Calculations on PdCu3Au (Cm) (at 12 GPa) with GGA-PBEsol yield a cell volume per atom of 12.5 Å³ per atom.
With r²SCAN, we obtain for triclinic Sc2HfZr2Co2 (#1) (uniaxially strained by +1% along [100]) a cell volume per atom of 19.5 Å³ per atom.
With r²SCAN, we obtain for ScSi2 (Cmcm) a cell volume per atom of 16.8 Å³ per atom. When ScSi2 (P6/mmm) is measured, the volume is 14.97 Å³/atom (diffraction).
With SevenNet-0 (machine-learned potential), we obtain for tetragonal NiPdSi (#129) a cell volume per atom of 13.0 Å³ per atom.
With PET-OMat-S (machine-learned potential), we obtain for hexagonal BaAu3Ni2 (#191) a cell volume per atom of 19.6 Å³ per atom.
Calculations on tetragonal Ti4MoCu3 (#123) with MACE-MPA-0 (machine-learned potential) yield a cell volume per atom of 14.9 Å³ per atom.
Calculations on orthorhombic Si2CN4 (#41) (uniaxially strained by +0.5% along [010]) with SevenNet-l3i5 (machine-learned potential) yield a cell volume per atom of 13.4 Å³ per atom.
Calculations on tetragonal Cr2CoGe (#123) with rVV10 yield a cell volume per atom of 12.0 Å³ per atom.
With r²SCAN, we obtain for Nb2MnIn (P4/mmm) (-1.5% biaxial strain in the (001) plane) a cell volume per atom of 16.7 Å³ per atom.
Calculations on orthorhombic Ag5Cu3 (#38) (uniaxially strained by -0.8% along [010]) with EAM (force field) yield a cell volume per atom of 15.4 Å³ per atom.
Calculations on cubic MgZrNi2 (#225) with r²SCAN yield a cell volume per atom of 15.0 Å³ per atom.
With r²SCAN, we obtain for tetragonal PdAgSn (#129) a cell volume per atom of 18.8 Å³ per atom.
Calculations on tetragonal In2SnS (#122) (+1.5% biaxial strain parallel to (001)) with WC yield a cell volume per atom of 31.5 Å³ per atom.
Calculations on monoclinic Ag8Al3Ga3 (#6) (Pm atomic arrangement with 58% mixed pairs) with PET-OMat-S (machine-learned potential) yield a cell volume per atom of 17.4 Å³ per atom.
With rev-vdW-DF2, we obtain for TiSTe (P3m1) a cell volume per atom of 23.1 Å³ per atom.
Calculations on hexagonal ScN (#187) with r²SCAN yield a cell volume per atom of 11.8 Å³ per atom. Experiment gives ScN (Fm-3m) a volume of 11.46 Å³/atom (diffraction).
With rev-vdW-DF2, we obtain for trigonal InGa7Te3Se5 (#156) (-3% biaxial strain parallel to (0001)) a cell volume per atom of 26.5 Å³ per atom.
With PET-MAD-S 1.6 (machine-learned potential), we obtain for tetragonal Pb4GeS5 (#79) a cell volume per atom of 25.8 Å³ per atom.
With GGA-PBEsol, we obtain for rhombohedral Cu (#166) a cell volume per atom of 11.4 Å³ per atom. Experiment gives Cu (Fm-3m) a volume of 11.81 Å³/atom (diffraction).
Calculations on monoclinic SrCaSn4 (#10) with GGA-PBEsol yield a cell volume per atom of 30.7 Å³ per atom.
With r2SCAN+D3(BJ)-ATM, we obtain for monoclinic C5H11NO2 (#14) (at 6 gigapascals) a cell volume per atom of 6.5 Å³ per atom. As measured, C5H11NO2 (P21/c) at ambient pressure has a volume of 8.79 Å³/atom (100 K, diffraction).
With rev-vdW-DF2, we obtain for CdSc2S4 (R-3m) a cell volume per atom of 21.0 Å³ per atom.
With N12, we obtain for CuHg2InS4 (Cm) (-1.2% biaxial strain in the (100) plane) a cell volume per atom of 22.8 Å³ per atom.
Calculations on trigonal Ca3Al3Ge2NbO14 (#150) with GGA-PBEsol yield a cell volume per atom of 12.1 Å³ per atom.